compound; space group; case; method; remark; calculated energy band gap [eV]; observed
Mo2Se6V; No. 8; nanosheet, 2 monolayers; HSE06; doubtful; 0.56; -
CoMn5; No. 189; -; PBEsol+SOC; -; 0.00; -
Li2Na2O4Pt; No. 8; -; HSE06; doubtful: a missing or small moment may come from starting with too little spin, or none; 0.95; -
MoN6Sc5; No. 12; (010) surface, 14.0 Å thick film; rev-vdW-DF2; -; 0.00; -
SrBi2O4; R-3m; sheet, 2 layers; rev-vdW-DF2; -; 2.48; -
AsPdRh; No. 129; (100) surface, 7.7 Å thick film; HISS; -; 0.00; -
HgTl; Pm-3m; (110) surface, 5.3 Å film; vdW-DF; -; 0.00; -
Al2LiSc2; No. 127; -; HSE12s; -; 0.00; -
C4Li3N4Na; No. 6; -; v2-sregTM; -; 5.69; -
AsIn2P; No. 123; (110) surface, 11.1 Å thick film; HSE06; -; 0.00; -
Ba2Se8Ti3; No. 12; (110) surface, 13.2 Å thick film; sX-LDA; -; 1.49; -
Ba2InO3F; P4/nmm; (100) surface, 10.4 Å film; PBEsol; -; 1.63; bulk Ba2InO3F (P4/nmm): band gap 4.28 eV (powder, diffuse reflectance)
Ge5Se12Sn; No. 5; -; HSE06; -; 2.40; -
In2Mg; No. 189; (10-10) surface, 9.7 Å thick film; r2SCAN; -; 0.00; -
ZrInSeS; R3m; -; HSE06; -; 0.00; -
GeNi2SiTi2; No. 26; (010) surface, 14.0 Å thick film; HSE06; -; 0.00; -
MoNbW3; No. 42; (010) surface, 9.0 Å thick film; HSE06; -; 0.00; -
Mg2Nb2O7; No. 12; (110) surface, 5.2 Å thick film; r²SCAN+SOC; -; 4.20; -
HgSSeZn; No. 160; (11-20) surface, 4.0 Å thick film; HSE06; -; 2.75; -
AlCr4; No. 87; (110) surface, 4.5 Å thick film; PBEsol; doubtful; 0.00; -
Sn3Ge3N8; Imm2; -; r2SCAN; -; 0.93; -
MoNiRu; No. 11; (010) surface, 6.3 Å thick film; HSE06; -; 0.00; -
Li2CdGe; Fm-3m; (110) surface, 4.5 Å film; r2SCAN; -; 0.00; -
Al2Ru3Ti; No. 123; -; HSE06; -; 0.00; -
NbTa; No. 166; -; LDA (VWN); -; 0.00; -
Pd5ScZn4; No. 123; (110) surface, 9.0 Å thick film; HSE06; -; 0.00; -
Ca4GeS5; -; (100) thin film, ≈9-Å-thick layer with the outermost Ca substituted by Pb, indices in the ordered crystal's lattice basis; BLYP; -; 1.69; -
F6MoZn; No. 12; nanosheet, 2 monolayers; HSE06; -; 2.25; -
AlMg3Pt2Y3; No. 189; (10-10) surface, 6.4 Å thick film; mBEEF; -; 0.00; -
Cd2Mg; No. 69; -; PBEsol; -; 0.00; -
KNaO; Cmmm; -; PBEsol; -; 0.77; -
Fe4Sn6Y; -; (001) thin film, ≈9-Å-thick layer with the outermost Sn substituted by Pb, indices in the ordered crystal's lattice basis; LDA; -; 0.00; -